formula	symmetry	case	theory	volume [Å³/atom]	observed
ordered Cs0.5Rb0.5LiSe	P4mm, tetragonal	-	PET-OMat-S (machine-learned potential)	28.8	-
cubic ReO3	-	-	LDA	12.7	volume 13.02 Å³/atom (diffraction)
AlSeCl7	P1, triclinic	-	MACE-MPA-0+D3(BJ) (machine-learned potential)	28.5	volume 28.02 Å³/atom (diffraction)
SrYScTe4	P2/m, monoclinic	under biaxial strain of +1.6% in the (001) plane	HSE06	36.6	-
ZnIn2GeO6	P-3m1, trigonal	-	r²SCAN+D3(BJ)-ATM	12.4	-
Ta2O5	Cmmm, orthorhombic	P = 6 GPa	PBEsol	13.5	Ta2O5 (Pmmm) at ambient pressure: volume 12.73 Å³/atom (diffraction)
Ti6PdCu	Pm-3, cubic	-	PBEsol	15.3	-
HfTi2N2	Immm, orthorhombic	P = 5 GPa	HISS	11.8	-
HfSn2Se6	C2/m	-	rev-vdW-DF2	26.6	-
BaMg2AgSi	I4mm	-	HSE06	25.4	-
Au3In2Sn	R32, rhombohedral	-	r2SCAN	22.5	-
ZrSnGe2O8	Imm2, orthorhombic	-	r2SCAN	10.9	-